crystal & symmetry & system & experimental value & theory & remark & result \\
\hline
Cd5Zn2SSe6 & R3m & +3% biaxial strain in the (10-10) plane & - & GGA-PBEsol & - & average electron effective mass 0.06 m₀ \\
ordered Hf₀.₅Ti₀.₅O₂ & Pmmm & -2.4% uniaxial strain along [100] & - & r²SCAN & - & cell volume per atom 11.4 A^3/atom \\
ZrCrS₂ & Pmm2 & - & - & MACE-MPA-0 (machine-learned potential) & not the ground state & cell volume per atom 17.2 A^3/atom \\
MgIn₂SbP & P6₃mc & - & - & LAK & doubtful: it includes the strain energy of another functional's geometry & heat of formation -0.23 eV per atom \\
B1 NbC & - & at 1.5 GPa & NbC (Fm-3m) at ambient pressure: volume = 11.16 Å³/atom (diffraction) & CHGNet 0.3.0 (machine-learned potential) & - & cell volume per atom 11.4 A^3/atom \\
In₆TeS₅ & - & 2D form, +1.5% uniaxial strain along a shortest lattice vector, other dimensions held & - & GGA-PBE & doubtful & electron affinity (EA) 4.46 eV \\
TiHfCN & P4/mmm & -2.4% biaxial strain in the (100) plane, other dimensions held & - & LAK & - & electronic density of states near the Fermi level (within about 0.2 eV) 0.267 states/eV per atom; mean magnitude of the group velocity on the Fermi surface 7.272 10⁵ m/s \\
MoSSe & - & sheet, +2% biaxial strain in its plane & - & GGA-PBEsol & - & theoretical E_gap 1.33 eV \\
löllingite-type RuAs₂ & - & +1% uniaxial strain along [010] & - & GGA-PBEsol & - & maximum distance from Ru to its first-shell neighbors 2.470 Å \\
NiCu₃ & C2/m & +1.5% biaxial strain in the (001) plane & unstrained Cu0.75Ni0.25 (alloy, Fm-3m): band gap = 0 eV (metallic, no gap) & GGA-PBEsol & - & theoretical E_gap 0.00 eV \\
Na₃AsS₃ & R3c & - & - & PET-MAD-S 1.6 (machine-learned potential) & - & bulk elastic modulus 25 GPa \\
Ba₂YInSe₅ & Cmc2₁ & -0.5% biaxial strain in the (001) plane & - & GGA-PBEsol & - & average electron effective mass 0.20 m₀ \\
VW₂N₃ & R32 & R32 order with 58% unlike pairs & - & r²SCAN & doubtful: it includes the strain energy of another functional's geometry & heat of formation -0.65 eV per atom \\
Ni₂Au₂In₃Sn₃ & P3m1 & +1.6% biaxial strain in the (10-10) plane & - & GGA-PBE & - & electronic density of states near the Fermi level (within about 0.2 eV) 0.340 states/eV per atom \\
rutile GeO2 & P42/mnm & +2.4% biaxial strain in the (001) plane, other dimensions held & - & MACE-MPA-0 (machine-learned potential) & - & E(ε) − E(0) 12.80 meV per atom; average in-plane normal stress (+ tensile, − compressive) 8.053 GPa \\
In₃PAs₂ & I4̄m2 & - & - & r2SCAN+rVV10 & doubtful: it includes the strain energy of another functional's geometry & relative energy E_rel (reference: C2221 ordering) 1.720 meV per atom \\
LuRhCo & Imma & - & - & RPBE & doubtful: it includes the strain energy of another functional's geometry & heat of formation -0.45 eV per atom \\
CrTiNbN₃ & P3m1 & -3% biaxial strain in the (0001) plane & - & PET-OMat-S (machine-learned potential) & - & E(ε) − E(0) 18.42 meV per atom; average in-plane normal stress (+ tensile, − compressive) -10.29 GPa \\
InGa₂N₃ & P3m1 & +3% biaxial strain in the (0001) plane & - & GLLB-SC & - & average electron effective mass 0.11 m₀ \\
WMo₃S₆Se₂ & P3m1 & - & - & PBE+D3(BJ) & - & cell volume per atom 17.9 A^3/atom \\
Zr₆Au₂Cu & C2/m & - & - & SevenNet-0 (machine-learned potential) & - & Voigt–Reuss–Hill shear modulus 19.30 GPa; Young's modulus (Voigt–Reuss–Hill average) 54.73 GPa \\
AlPN2 & P-6m2 & on the lattice of AlBN2 & - & DFT-LDA & - & electronic density of states near the Fermi level (within about 0.2 eV) 0.328 states/eV per atom; mean magnitude of the group velocity on the Fermi surface 6.914 10⁵ m/s \\
Li₈PbO₆ & R3̄ & -1% biaxial strain in the (11-20) plane & - & HSE06@PBE & - & theoretical direct gap Eg,dir 4.284 eV \\
Ge₂ZrTiO₆ & I4mm & - & - & r2SCAN0 & - & theoretical direct gap Eg,dir 4.731 eV \\